Calculated properties

intermetallic LaPdPtIn (space group P6_3mc, hexagonal)
functional: r²SCAN
shortest Pt–In distance: 2.77 Å
shortest Pd–In distance: 2.79 Å
shortest La–Pd distance: 3.09 Å

Zr4CuAs (zirconium copper arsenide) (space group P4/mcc, tetragonal)
functional: r²SCAN
volume: 19.5 Å3/atom

Y7Ru2Se2 (yttrium ruthenium selenide) (space group Imm2, orthorhombic)
functional: r²SCAN
4d-projected local density of states at the Fermi level per eV per yttrium atom: 0.58
4d-projected local density of states at the Fermi level per eV per ruthenium atom: 0.33
4p-projected local density of states at the Fermi level per eV per selenium atom: 0.067

Na2Sc(CO3)(PO4) (space group P21/m)
functional: r²SCAN
hole mass m_h at 9 degrees from [101]: 23 m_0

TiCu2Zn (space group P4/mmm)
functional: r²SCAN
ε_2^inter(3 eV): 12
ε_2^inter(5 eV): 7.6

U3Cu3Sn4 (space group I-43d)
functional: r²SCAN
⟨V_Bader⟩(U): 22.8 Å^3
⟨V_Bader⟩(Cu): 16.3 Å^3
⟨V_Bader⟩(Sn): 26.2 Å^3

Cr3Rh4Si (chromium rhodium silicide) (space group I4/mmm, tetragonal)
functional: r²SCAN
maximum spin moment within an atomic sphere: 2.93 μ_B

CeNiB4 (space group I4/mmm)
functional: r²SCAN
ε_2^inter(0.5 eV): 52
ε_2^inter(0.75 eV): 31
ε_2^inter(1 eV): 39
ε_2^inter(1.25 eV): 31
ε_2^inter(1.5 eV): 25
ε_2^inter(2 eV): 17

LaZnAl (space group Imm2)
functional: r²SCAN
C44: 43.6 GPa
C55: 54.7 GPa
C66: 50.2 GPa

intermetallic Ba2Pd5Sn3 (space group Ibam, orthorhombic)
functional: r²SCAN
plasma energy: 2.72 eV
√⟨v_F²⟩: 3.49 ×10⁵ m/s
ρλ: 26.9 ×10⁻¹⁶ Ω m²
minimum unscreened plasma frequency: 2.55 eV
plasma frequency along the direction where it is highest: 2.93 eV
resistivity scaling figure of merit ρλ for the best axis: 23.6 ×10⁻¹⁶ Ω m²

intermetallic Ca2YAg3 (space group P4/mmm, tetragonal)
functional: r²SCAN
rigidity modulus: 19.4 GPa
Young's modulus (Y): 51.1 GPa
lateral contraction ratio ν: 0.32
density: 5.53 g/cm^3
B: 47.5 GPa
Ranganathan–Ostoja-Starzewski anisotropy index: 0.12

CsSbO(OH)4 (space group P-1)
functional: HSE06
calculated energy band gap: 5.43 eV

C10H10BCl3CuF4N2S2 (space group P-1, triclinic)
functional: HSE06
calculated smallest valence-to-conduction band separation at the same k-point: 3.01 eV

AcIrAsO (space group P4/nmm, tetragonal)
functional: r²SCAN
plasma energy: 3.14 eV
√⟨v_F²⟩: 4.98 ×10⁵ m/s
ρλ: 25.1 ×10⁻¹⁶ Ω m²
minimum unscreened plasma frequency: 0.76 eV
plasma frequency along the direction where it is highest: 3.81 eV
resistivity scaling figure of merit ρλ for the best axis: 17.2 ×10⁻¹⁶ Ω m²

MgTi5N6 (magnesium titanium nitride) (space group C2/m, monoclinic)
functional: r²SCAN
3d-projected local density of states at the Fermi level per eV per titanium atom: 0.67
2p-projected local density of states at the Fermi level per eV per nitrogen atom: 0.099

FeNi4Al5 (space group P4/mmm)
functional: r²SCAN
⟨V_Bader⟩(Fe): 17.4 Å^3
⟨V_Bader⟩(Ni): 17.8 Å^3
⟨V_Bader⟩(Al): 6.1 Å^3

intermetallic Sc2MgIn (space group Fm-3m, cubic)
functional: r²SCAN
magnetic moment per atom: 0.00 μB per atom

intermetallic SrPtGa2 (space group Cmcm, orthorhombic)
functional: r²SCAN
450 nm reflectance: 64 %
550 nm reflectance: 60 %
633 nm reflectance: 56 %
650 nm reflectance: 57 %

Na2Pb2InBr7 (sodium lead indium bromide) (space group Imm2, orthorhombic)
functional: r2SCAN+rVV10
average QTAIM charge of Na: 0.88 e
average QTAIM charge of Pb: 1.19 e
average QTAIM charge of In: 0.77 e
average QTAIM charge of Br: -0.70 e

Sr3RuN3 (strontium ruthenium nitride) (space group Cmcm, orthorhombic)
functional: r²SCAN
formation energy per atom: -0.72 eV atom⁻¹

BiScSbO6 (space group P-31c, trigonal)
functional: r²SCAN
Sc quadrupolar coupling constant C_Q (absolute value): 17.0 MHz
highest-frequency Sc NQR line: 3.64 MHz
Sb-site V_zz: 4.71 ×10²¹ V/m²
η_Q(Sb): 0.00
Sb quadrupolar coupling constant C_Q (absolute value): 61.8 MHz
highest-frequency Sb NQR line: 18.5 MHz

C8H5CoKO5 (space group C2/c, monoclinic)
functional: r2SCAN+rVV10
magnetic moment per atom: 0.00 μB per atom

C5H12N2O (space group P2_1/c, monoclinic)
functional: r2SCAN+rVV10
volume: 7.8 Å3/atom
experiment: volume = 8.62 Å³/atom (293 K, diffraction)

ordered Zr0.5Ti1.5Sb (space group Pmc2_1, orthorhombic)
functional: r2SCAN + SOC
local orbital moment on Zr for spin quantisation along the a axis: -0.001 μ_B
Zr orbital moment for magnetization along the b axis: -0.003 μ_B